Simulation summary

Calculations on CaPbZr<sub>2</sub>O<sub>6</sub> in P4/mmm with DFT (PBE) (remark: doubtful) yield a m<sub>h</sub>* (harmonic average over directions) of 1.871 m₀. Calculations on ordered Mo<sub>0.5</sub>W<sub>0.5</sub>O<sub>3</sub> in Amm2 ((001) in-plane biaxial strain of +1.6%) with r2SCAN meta-GGA yield a calculated smallest direct gap of 1.590 eV. Calculations on SrAuSi3 in I4mm (+0.75% biaxial strain in the (001) plane) with DFT (PBEsol) yield a density of states within about 0.2 eV of the Fermi energy of 0.265 states/eV per atom, an E(ε) − E(0) of 1.104 meV atom⁻¹ and a mean in-plane stress σ<sub>∥</sub> (positive = tensile) of 1.049 GPa. Calculations on InGaBSb<sub>3</sub> in Imm2 with PET-MAD-S 1.6 (machine-learned potential) yield a θ<sub>D</sub> from the mean sound velocity of 254.7 K. Calculations on ordered Zr<sub>0.5</sub>Ti<sub>0.5</sub>Si in Pmn2<sub>1</sub> (-1.5% [010] uniaxial strain) with DFT-LDA (remark: doubtful: the average over energy may be far from the value at the Fermi level itself, and can even change the other way) yield a density of states within about 0.2 eV of the Fermi energy of 0.295 states/eV per atom. Calculations on Hf3ZrO8 in Amm2 (+1.6% uniaxial strain along [100], other dimensions held) with optB88-vdW yield an E(ε) − E(0) of 3.169 meV atom⁻¹ and a σ (uniaxial, tension positive) of 5.700 GPa. With PBE+D3(BJ), we obtain for Mg<sub>7</sub>PbSe<sub>6</sub>Te<sub>2</sub> in Amm2 (+2.4% [001] uniaxial strain) a cell volume per atom of 30 Å^3/atom. Calculations on ZrSnS<sub>3</sub>Se in P3m1 with HSE06@PBE yield a calculated smallest direct gap of 2.131 eV. With DFT (PBEsol), we obtain for a freestanding sheet of NbSSe (uniaxially strained in-plane by +4.5%, normal to a shortest lattice vector) (remark: doubtful) a work function φ of 5.7 eV. Calculations on SrSc<sub>2</sub>TiO<sub>6</sub> in R3 with DFT-LDA (remark: doubtful) yield a conduction-band effective mass of 4.31 m₀. With DFT (PBE), we obtain for In<sub>5</sub>GaAs<sub>6</sub> in Pm a calculated energy band gap of 0.0 eV. With SCAN, we obtain for Sn6S5Se in Amm2 a calculated energy band gap of 0.3 eV. Calculations on PbSrHfSnO<sub>6</sub> in P4/mmm with DFT (PBEsol) yield a conduction-band effective mass of 0.43 m₀. Measurements on PbS0.5Se0.5 (alloy, Fm-3m) find a band gap of 0.33 eV (300 K). Calculations on ordered PbS<sub>0.5</sub>Se<sub>0.5</sub> in R-3m with PBE0 yield a calculated smallest direct gap of 1.313 eV. With vdW-DF-cx, we obtain for ordered GeS<sub>0.25</sub>Se<sub>0.75</sub> in Pm a cell volume per atom of 23 Å^3/atom. In the lab, unstrained C (diamond, Fd-3m) shows a highest zone-centre phonon of 1332.3 cm⁻¹ (Raman). With GFN1-xTB (tight binding), we obtain for rhombohedral graphite (C) in R-3m (-2% biaxial strain in the (0001) plane) (remark: without LO-TO splitting) a highest phonon wavenumber at q = 0 (without LO–TO splitting) of 1631 1/cm. With r2SCAN meta-GGA, we obtain for In2ScTiO6 in I4/m (on the lattice of La2ScTiO6) (remark: doubtful: a missing or small moment may come from starting with too little spin, or none) a total DOS at the Fermi energy of 0.254 states/eV per atom. With GLLB-SC, we obtain for Ga2B3N3As2 in Cm a conduction-band effective mass of 0.41 m₀. Calculations on WTiO<sub>4</sub> in Cmmm with DFT (PBEsol) yield a heat of formation of -2.5 eV/atom. With PBE+U, we obtain for ScV4Cu3O12 in C2/m a net spin moment of 0.0 μB per atom. Calculations on K<sub>2</sub>ReCl<sub>6</sub> in Fm-3m (using the K<sub>2</sub>ReBr<sub>6</sub> cell parameters) with DFT (PBE) yield a ⟨d<sub>NN</sub>⟩ of 2.692 angstrom and a d<sub>avg</sub> (Cl site to first-shell neighbours) of 2.383 angstrom. In experiments on unstrained In0.5Ga0.5P (alloy, F-43m), the highest zone-centre phonon is 372 cm⁻¹ (infrared transmission). Calculations on ordered In<sub>0.5</sub>Ga<sub>0.5</sub>P in P3m1 ((0001)-plane biaxial strain: +2.4%, cell clamped out of plane) with GFN1-xTB (tight binding) (remark: without LO-TO splitting) yield a highest phonon wavenumber at q = 0 (without LO–TO splitting) of 319 1/cm. With PET-MAD-S 1.6 (machine-learned potential), we obtain for ZnSiN<sub>2</sub> in P-6m2 a cell volume per atom of 12 Å^3/atom. Calculations on Na<sub>5</sub>PF<sub>2</sub> in P4/mmm (external pressure of 3 GPa) with r2SCAN+D3(BJ) yield a volume strain ε<sub>V</sub> of -12.37 %.